| formula | space group | system | experiment | method | remark | result |
|---|---|---|---|---|---|---|
| hcp thallium metal | - | - | - | PBE | doubtful: the k-mesh, or the interpolation on it, may be too coarse | softest optical mode frequency at q = 0 (negative if unstable) 30.57 cm^-1 |
| rock salt scandium phosphide | - | - | - | PBE | without LO-TO splitting | highest phonon wavenumber at q = 0 (without LO–TO splitting) 302 cm^-1 |
| ZrWTi2Si4 | #25 | - | - | PBE | - | volume 15.9 Å³ per atom |
| Si3C5 | - | sheet, +1.6% biaxial strain in its plane | - | LDA | - | strain energy 9.140 meV atom⁻¹; average in-plane stress (tensile positive) 4.629 N/m |
| YScV2O6 | P-3m1 | spins ferromagnetic | - | PBE | - | magnetic moment 0.32 μB per atom |
| GaP (gallium(III) phosphide) | #166 | (11-20) in-plane biaxial strain of +1%, no out-of-plane cell relaxation | - | GFN1-xTB (tight binding) | - | strain energy 2.303 meV atom⁻¹; avg. in-plane stress (+ = tension) 1.518 GPa |
| Ge5Si9 | R3m | +1% biaxial strain in the (10-10) plane, other dimensions held | - | GFN1-xTB (tight binding) | doubtful: the gap is so narrow that the bands may be inverted | m_e* 0.32 m_e |
| PbSnO2S | #123 | - | - | PBEsol | - | softest optical mode frequency at q = 0 (negative if unstable) -165.8 cm^-1 |
| In5Al3N8 | C2/m | +1% biaxial strain in the (010) plane | - | LDA | - | calculated direct band gap 1.075 eV |
| SrZrO3 (SZO) | #62 | uniaxially strained by -2% along [010] | unstrained SrZrO3 (Pnma): volume 13.79 Å³/atom (diffraction) | rigid-ion Morse (force field) | - | volume 13.9 Å³ per atom |
| Pb2GeS3 | #156 | - | - | PBEsol | - | heat of formation -0.43 eV per atom |
| Sr2PbNbO6 | #225 | - | - | r2SCAN | - | volume 15.1 Å³ per atom |
| Pb4HgSnS6 | P-3m1 | - | - | SevenNet-l3i5 (machine-learned potential) | - | volume 25.8 Å³ per atom |
| Cs2SnPbCl6 | #123 | - | - | LDA | - | m_e* 0.14 m_e |
| Cd3HgS2Se2 | Pmm2 | -1.5% biaxial strain in the (100) plane | - | Stillinger-Weber (force field) | - | strain energy 4.266 meV atom⁻¹; avg. in-plane stress (+ = tension) -1.768 GPa |
| Fe4Co3Pd | #229 | - | - | EAM (force field) | - | volume 11.8 Å³ per atom |
| CsBiF4 | #166 | - | - | SCAN | - | calculated energy gap 4.94 eV |
| SnBeS2 | #99 | - | - | rev-vdW-DF2 | without LO-TO splitting | highest phonon wavenumber at q = 0 (without LO–TO splitting) 284 cm^-1 |
| GdEu2Rh7B2 | #194 | - | - | PBE+U | - | lattice parameter a 5.463 Å; cell length c 15.22 Å |
| MgCdZn2O4 | P3m1 | -1.5% biaxial strain in the (0001) plane | - | PBEsol | - | volume 12.7 Å³ per atom |
| Hg6Si2O7 | - | freestanding sheet, ε = +2.4% along the shortest lattice translation, zero transverse strain | - | PET-MAD-S 1.6 (machine-learned potential) | - | strain energy 1.995 meV atom⁻¹; uniaxial stress as force per unit width (positive for tension) 0.722 N/m |
| NiAs-type BiRh | - | - | volume 20.55 Å³/atom (diffraction) | PBE | - | volume 21.6 Å³ per atom |
| W3Al | #71 | uniaxially strained by +3.6% along [001] | - | LDA | - | DOS near E_F (about ±0.2 eV) 0.687 states/eV per atom; avg. Fermi velocity v_F 3.892 10⁵ m/s |
| AgFeVO4 | #74 | - | - | PBE+U | - | lattice parameter a 5.991 Å; cell parameter along the b axis 6.592 Å; cell length c 8.783 Å |
| Zn5S4Se | R3m | - | - | PBE | - | lattice parameter a 3.892 Å; cell length c 47.68 Å; volumetric mass density 4.255 g/cm3; average nearest-neighbor distance 2.367 Å |
| KF | Fm-3m | +2% uniaxial strain along [001] | unstrained KF (rocksalt, Fm-3m): band gap 10.7 eV | PBEsol | - | calculated direct band gap 6.046 eV |
| In2Ga3AlN6 | #156 | +1.6% (11-20) biaxial strain | - | PET-MAD-S 1.6 (machine-learned potential) | - | strain energy 6.704 meV atom⁻¹; avg. in-plane stress (+ = tension) 5.306 GPa |
| CsNiP3O9 | R3 | - | - | HSE06 | - | magnetic moment 0.14 μB per atom |
| wurtzite zinc(II) oxide | #186 | +1.5% (0001) biaxial strain | - | PBEsol | - | softest optical mode frequency at q = 0 (negative if unstable) 91.48 cm^-1 |
| ZrS2 (zirconium(IV) sulfide) | - | freestanding sheet, uniaxial strain of +0.75% parallel to the shortest primitive vector | - | PET-OMAD-S+D3(BJ) (machine-learned potential) | - | strain energy 0.458 meV atom⁻¹; uniaxial stress as force per unit width (positive for tension) 0.523 N/m |
| GdGa3O6 | #8 | - | - | PBEsol | - | heat of formation -2.28 eV per atom |
| Sr5Si3 | I4/mcm | - | a = 8.089, c = 15.733 Å (298 K, diffraction) | PBE | - | lattice parameter a 8.069 Å; cell length c 15.89 Å; volumetric mass density 3.354 g/cm3; average nearest-neighbor distance 3.093 Å |